DFT results

crystal & symmetry & case & functional & remark & result & measured \\
\hline
CdZnTe$_{2}$ & P6$_{3}$mc, no. 186 & - & AM05 & - & formation energy -0.3 eV per atom & - \\
ThCo$_{2}$ & P6/mmm, no. 191 & - & r²SCAN+rVV10 & - & mean Fermi velocity 1.490 10⁵ m/s & - \\
LiLaBi2O7 & I-4m2 & on the lattice of LiLaNb2O7 & LDA & - & mean distance to the nearest neighbour 2.085 Å; mean distance from the Bi site to its 5 nearest neighbours 2.031 Å & - \\
NaLaZr$_{2}$O$_{6}$ & Imm2, no. 44 & +3.6% biaxial strain in the (001) plane, other dimensions held & HSE06@PBE & - & calculated band gap 5.5 eV & - \\
Zr$_{3}$N$_{2}$ & R$\bar{3}$m, no. 166 & - & PBE & - & density 6.851 g/cm³; mean distance to the nearest neighbour 2.294 Å; lattice constant a 3.272 Å; lattice constant c 23.65 Å; mean distance from the Zr site to its first shell of neighbours 2.299 Å & - \\
PtAl$_{2}$ & I4/mmm, no. 139 & -3% biaxial strain in the (001) plane & PW91 & without LO-TO splitting & highest zone-center phonon 428 cm⁻¹ & - \\
EuTm$_{2}$O$_{4}$ & Pnma, no. 62 & - & PBE+U & - & volume 14 Å³ per atom & - \\
Ge$_{5}$SnN$_{8}$ & Pm, no. 6 & - & HSE06 & - & calculated band gap 2.7 eV & - \\
Ta$_{2}$O$_{5}$ & Pmm2, no. 25 & -1% biaxial strain in the (001) plane & PBE & - & hole mass (harmonic mean over directions) 1.906 m_e; energy relative to the unstrained cell 3.065 meV/atom; mean in-plane stress, positive in tension -3.593 GPa & - \\
ZnSiO$_{3}$ & R32, no. 155 & - & GW (G0W0 from PBE) & - & calculated band gap 5.1 eV & - \\
SnWS$_{2}$Se$_{2}$ & P3m1, no. 156 & - & PBE+D3(BJ) & - & volume 21 Å³ per atom & - \\
CdSnO$_{2}$ & P4/nmm, no. 129 & on the lattice of MgSnO2 & LDA & - & electron effective mass 0.28 electron masses & - \\
Li$_{2}$Al$_{2}$SiGe$_{3}$O$_{12}$ & P1, no. 1 & - & PBE & - & longest distance from Ge to its first shell of neighbours 1.788 Å & - \\
Pb$_{4}$C$_{3}$Ge & P$\bar{4}$m2, no. 115 & -2% biaxial strain in the (001) plane & r2SCAN & doubtful & energy relative to the unstrained cell 6.043 meV/atom & - \\
Zr4Ni4GeSi3 & Pm & - & WC & - & density of states within about 0.4 eV of the Fermi level 0.484 states/eV per atom & - \\
TaVN$_{2}$ & P$\bar{6}$m2, no. 187 & -2% biaxial strain in the (0001) plane & r²SCAN+SOC & - & density of states within about 0.2 eV of the Fermi level 0.050 states/eV per atom & - \\
NbSe2Br2 & C2/m & +3.6% biaxial strain in the (001) plane & PBE+D3(BJ) & doubtful & hole mass (harmonic mean over directions) 1.477 m_e & - \\
Re$_{3}$Ru$_{5}$ & Pmm2, no. 25 & - & revPBE & - & density of states within about 0.2 eV of the Fermi level 0.756 states/eV per atom & - \\
YPbPSe & P4/mmm, no. 123 & - & PBE & - & volume 26 Å³ per atom & - \\
Mg$_{2}$SnGeO$_{6}$ & R3, no. 146 & -1% uniaxial strain along [11-20] & rigid-ion Morse (force field) & - & volume 11 Å³ per atom & - \\
SnWO$_{5}$ & Pmn2$_{1}$, no. 31 & -4.5% biaxial strain in the (010) plane & r2SCAN & - & calculated band gap 1.4 eV & - \\
In$_{6}$P$_{5}$Sb & Cm, no. 8 & -0.5% uniaxial strain along [100] & PET-OMAD-S (machine-learned potential) & - & energy relative to the unstrained cell 0.101 meV/atom; uniaxial stress, positive in tension -0.247 GPa & - \\
Si$_{4}$C$_{3}$Ge & Pmm2, no. 25 & at 4 GPa & GFN1-xTB (tight binding) & - & volume 14 Å³ per atom & - \\
HfZrSe$_{4}$ & R$\bar{3}$m, no. 166 & -0.5% biaxial strain in the (0001) plane & PBEsol & - & lattice constant a 4.929 Å; lattice constant c 17.91 Å; density 7.739 g/cm³; mean distance to the nearest neighbour 2.663 Å; shortest distance from Hf to its first shell of neighbours 2.642 Å; longest distance from Hf to its first shell of neighbours 2.862 Å & - \\
YGaO3 & C2/m & - & MACE-MPA-0 (machine-learned potential) & - & bulk modulus 126 GPa & - \\
CaNi$_{2}$V$_{2}$O$_{8}$ & R$\bar{3}$, no. 148 & - & PBE+U & - & lattice constant a 5.057 Å; lattice constant c 20.93 Å & - \\
fcc Ir & Fm-3m & - & PBEsol & - & elastic constant C44 284.6 GPa & C44 256 GPa (single crystal, 300 K) \\
RbBe2BO3F2 & R32 & - & r2SCAN & - & calculated smallest direct gap 6.772 eV & optical gap 7.75 eV (UV absorption edge) \\
LiInS$_{2}$ & P3m1, no. 156 & - & PBE+D3(BJ) & - & formation energy -1.0 eV per atom & - \\
GeAs$_{2}$S$_{4}$ & Pnma, no. 62 & - & HSE06 & - & calculated band gap 1.4 eV & - \\
Sn$_{2}$FeNbO$_{6}$ & P4/mmm, no. 123 & - & PBEsol & doubtful & spin polarisation near the Fermi level -61.33 % & - \\
V$_{2}$MoReSeS$_{7}$ & - & 2D slab & HSEsol & - & calculated band gap 1.2 eV & - \\